Computed values

Task: estimate the r²SCAN result for rhombohedral HfTa2Fe9 [R-3m].
Answer: G 102 GPa, elastic modulus (E) 259 GPa, Poisson ratio 0.26, crystal density 10.8 g/cc, B 182 GPa and universal anisotropy index (5G_V/GR + KV/KR − 6) 0.12

Q: What does r²SCAN give for tetragonal Sn5As4P [I4/mmm]?
A: The G is 43.8 GPa, the elastic modulus (E) is 110 GPa, the Poisson ratio is 0.25, the crystal density is 6.59 g/cc, the B is 73.5 GPa and the universal anisotropy index (5G_V/GR + KV/KR − 6) is 0.55.

Q: What does r2SCAN+U+rVV10 give for monoclinic Rb2CoI4 [P21/m]?
A: The G is 4.6 GPa, the elastic modulus (E) is 12.2 GPa, the Poisson ratio is 0.32, the crystal density is 4.16 g/cc, the B is 11.3 GPa and the universal anisotropy index (5G_V/GR + KV/KR − 6) is 3.8.
Experimentally, Rb2CoI4 (P21/m) has a density of 4.02 g/cm³ (Sr2GeS4 type, single crystal, measured density).

Q: What does r²SCAN give for trigonal Sc3PtZn2 [P-3m1]?
A: The G is 46.7 GPa, the elastic modulus (E) is 122 GPa, the Poisson ratio is 0.30, the crystal density is 7.06 g/cc, the B is 103 GPa and the universal anisotropy index (5G_V/GR + KV/KR − 6) is 1.6.

Task: estimate the r2SCAN+rVV10 result for tetragonal La4SbTe3 [I4/mmm].
Answer: G 29.3 GPa, elastic modulus (E) 75.6 GPa, Poisson ratio 0.29, crystal density 6.47 g/cc, B 60.0 GPa and universal anisotropy index (5G_V/GR + KV/KR − 6) 3.4

Q: What does r2SCAN+U give for orthorhombic LiVO(PO4)?
A: The G is 63.6 GPa, the elastic modulus (E) is 160 GPa, the Poisson ratio is 0.26, the crystal density is 3.35 g/cc, the B is 104 GPa and the universal anisotropy index (5G_V/GR + KV/KR − 6) is 0.66.

Q: What does r2SCAN+rVV10 give for C8H12Li2N2O13 [P21/m]?
A: The G is 15.3 GPa, the elastic modulus (E) is 39.4 GPa, the Poisson ratio is 0.28, the crystal density is 1.85 g/cc, the B is 21.3 GPa and the universal anisotropy index (5G_V/GR + KV/KR − 6) is 5.4.

Task: estimate the r2SCAN+U result for Ca2NiNbO6 [P21/m].
Answer: G 64.7 GPa, elastic modulus (E) 171 GPa, Poisson ratio 0.32, crystal density 4.76 g/cc, B 158 GPa and universal anisotropy index (5G_V/GR + KV/KR − 6) 1.3

Task: estimate the r²SCAN result for tetragonal LaMg2GeSi [I4mm].
Answer: G 43.5 GPa, elastic modulus (E) 107 GPa, Poisson ratio 0.23, crystal density 4.35 g/cc, B 66.6 GPa and universal anisotropy index (5G_V/GR + KV/KR − 6) 0.10

Q: What does r²SCAN give for cubic MgCoNiGa [F-43m]?
A: The G is 73.6 GPa, the elastic modulus (E) is 185 GPa, the Poisson ratio is 0.26, the crystal density is 6.98 g/cc, the B is 127 GPa and the universal anisotropy index (5G_V/GR + KV/KR − 6) is 1.0.

Task: estimate the r²SCAN result for orthorhombic MnAl [Pmma].
Answer: G 65.7 GPa, elastic modulus (E) 158 GPa, Poisson ratio 0.20, crystal density 4.84 g/cc, B 88.2 GPa and universal anisotropy index (5G_V/GR + KV/KR − 6) 1.1
As measured, MnAl (τ (L1_0), P4/mmm) has a density of 5.2 g/cm³.

Q: What does r²SCAN give for tetragonal Ba2ZnIn4Ge3 [P-4m2]?
A: The G is 16.7 GPa, the elastic modulus (E) is 44.7 GPa, the Poisson ratio is 0.34, the crystal density is 6.32 g/cc, the B is 46.3 GPa and the universal anisotropy index (5G_V/GR + KV/KR − 6) is 2.0.

Q: What does r²SCAN give for KPuO2(CO3) [P63/mmc]?
A: The G is 29.0 GPa, the elastic modulus (E) is 70.0 GPa, the Poisson ratio is 0.21, the crystal density is 5.58 g/cc, the B is 27.9 GPa and the universal anisotropy index (5G_V/GR + KV/KR − 6) is 2.3.

Task: estimate the r²SCAN result for cubic Zr3Ni6Al2 [Im-3m].
Answer: G 81.7 GPa, elastic modulus (E) 209 GPa, Poisson ratio 0.28, crystal density 7.25 g/cc, B 158 GPa and universal anisotropy index (5G_V/GR + KV/KR − 6) 0.35

Q: What does r²SCAN give for orthorhombic YAgSeS [Cmm2]?
A: The G is 30.0 GPa, the elastic modulus (E) is 78.0 GPa, the Poisson ratio is 0.30, the crystal density is 5.51 g/cc, the B is 64.8 GPa and the universal anisotropy index (5G_V/GR + KV/KR − 6) is 0.25.

Q: What does r²SCAN give for monoclinic La4Ag3In2 [C2/m]?
A: The G is 17.3 GPa, the elastic modulus (E) is 46.3 GPa, the Poisson ratio is 0.34, the crystal density is 7.40 g/cc, the B is 46.9 GPa and the universal anisotropy index (5G_V/GR + KV/KR − 6) is 0.81.

Task: estimate the r2SCAN+rVV10 result for hexagonal WSe2 [P-6m2].
Answer: G 30.8 GPa, elastic modulus (E) 76.7 GPa, Poisson ratio 0.25, crystal density 9.07 g/cc, B 35.4 GPa and universal anisotropy index (5G_V/GR + KV/KR − 6) 8.4
In the lab, WSe2 (P63/mmc) shows a Young's modulus of 258.6 GPa (monolayer) and a bulk modulus of 72 GPa. In the lab, WSe2 (hexagonal, P63/mmc) shows a density of 9.2 g/cm³ (298 K).

Q: What does r²SCAN give for tetragonal MgZr3Pd12 [P4/mmm]?
A: The G is 79.0 GPa, the elastic modulus (E) is 205 GPa, the Poisson ratio is 0.30, the crystal density is 10.3 g/cc, the B is 171 GPa and the universal anisotropy index (5G_V/GR + KV/KR − 6) is 0.33.

Q: What does r²SCAN give for orthorhombic SrGa2S4 [Fddd]?
A: The G is 25.3 GPa, the elastic modulus (E) is 63.4 GPa, the Poisson ratio is 0.25, the crystal density is 3.55 g/cc, the B is 41.7 GPa and the universal anisotropy index (5G_V/GR + KV/KR − 6) is 0.50.

Q: What does r²SCAN give for hexagonal YbGaAl [P63/mmc]?
A: The G is 52.9 GPa, the elastic modulus (E) is 123 GPa, the Poisson ratio is 0.17, the crystal density is 7.33 g/cc, the B is 55.7 GPa and the universal anisotropy index (5G_V/GR + KV/KR − 6) is 1.2.

Q: What does r²SCAN give for Nb4Sn3 [I4/mmm]?
A: The G is 72.3 GPa, the elastic modulus (E) is 186 GPa, the Poisson ratio is 0.29, the crystal density is 8.80 g/cc, the B is 146 GPa and the universal anisotropy index (5G_V/GR + KV/KR − 6) is 0.23.

Task: estimate the r²SCAN result for Ca8AuP5 [I-4].
Answer: G 30.2 GPa, elastic modulus (E) 75.2 GPa, Poisson ratio 0.25, crystal density 3.31 g/cc, B 49.3 GPa and universal anisotropy index (5G_V/GR + KV/KR − 6) 0.50

Task: estimate the r²SCAN result for HoBi2O4Cl [P4/mmm].
Answer: G 42.1 GPa, elastic modulus (E) 107 GPa, Poisson ratio 0.27, crystal density 8.53 g/cc, B 70.5 GPa and universal anisotropy index (5G_V/GR + KV/KR − 6) 1.9

Task: estimate the r²SCAN result for tetragonal LaMg2Sn [P4/mmm].
Answer: G 36.0 GPa, elastic modulus (E) 86.2 GPa, Poisson ratio 0.20, crystal density 4.73 g/cc, B 46.4 GPa and universal anisotropy index (5G_V/GR + KV/KR − 6) 0.48

Task: estimate the r²SCAN result for rhombohedral Zr5S8 [R-3m].
Answer: G 48.1 GPa, elastic modulus (E) 119 GPa, Poisson ratio 0.24, crystal density 4.30 g/cc, B 74.5 GPa and universal anisotropy index (5G_V/GR + KV/KR − 6) 0.57

Task: estimate the r2SCAN+rVV10 result for monoclinic C7H4O2SZn [C2/c].
Answer: G 4.3 GPa, elastic modulus (E) 11.4 GPa, Poisson ratio 0.33, crystal density 2.07 g/cc, B 10.4 GPa and universal anisotropy index (5G_V/GR + KV/KR − 6) 5.2

Task: estimate the r²SCAN result for tetragonal ScZrAs2 [I41/amd].
Answer: G 68.1 GPa, elastic modulus (E) 169 GPa, Poisson ratio 0.24, crystal density 5.84 g/cc, B 110 GPa and universal anisotropy index (5G_V/GR + KV/KR − 6) 0.89

Task: estimate the r²SCAN result for trigonal MgGaAlF6 [P312].
Answer: G 16.7 GPa, elastic modulus (E) 44.6 GPa, Poisson ratio 0.34, crystal density 3.08 g/cc, B 40.3 GPa and universal anisotropy index (5G_V/GR + KV/KR − 6) 1.6

Task: estimate the r2SCAN+rVV10 result for cubic Rb2SnBr6.
Answer: G 9.0 GPa, elastic modulus (E) 22.9 GPa, Poisson ratio 0.28, crystal density 4.30 g/cc, B 17.0 GPa and universal anisotropy index (5G_V/GR + KV/KR − 6) 0.69
Experiment gives it a bulk modulus of 13.3 GPa (Brillouin scattering / ultrasonics).

Task: estimate the r²SCAN result for LaB3O6 [C2/c].
Answer: G 56.4 GPa, elastic modulus (E) 147 GPa, Poisson ratio 0.31, crystal density 4.20 g/cc, B 119 GPa and universal anisotropy index (5G_V/GR + KV/KR − 6) 2.8
Experimentally, LaB3O6 (C2/c) has a density of 4.2 g/cm³ (single crystal, X-ray density, X-ray diffraction).

Q: What does r²SCAN give for triclinic Ba2Cu2F7 [P-1]?
A: The G is 13.9 GPa, the elastic modulus (E) is 37.4 GPa, the Poisson ratio is 0.35, the crystal density is 4.74 g/cc, the B is 36.8 GPa and the universal anisotropy index (5G_V/GR + KV/KR − 6) is 3.1.

Task: estimate the r²SCAN result for cubic Sc3Ni6Ge2 [Im-3m].
Answer: G 75.1 GPa, elastic modulus (E) 191 GPa, Poisson ratio 0.27, crystal density 6.82 g/cc, B 138 GPa and universal anisotropy index (5G_V/GR + KV/KR − 6) 0.49